Computed values

According to r²SCAN, Mg2OS (space group #59) has a formation energy from the elements of -2.26 eV per atom.
According to r²SCAN, LaNi2P2 (space group #129) has a volume per atom of 15.4 Å³/atom. Measurements on LaNi2P2 (I4/mmm) find a volume of 15.47 Å³/atom (diffraction).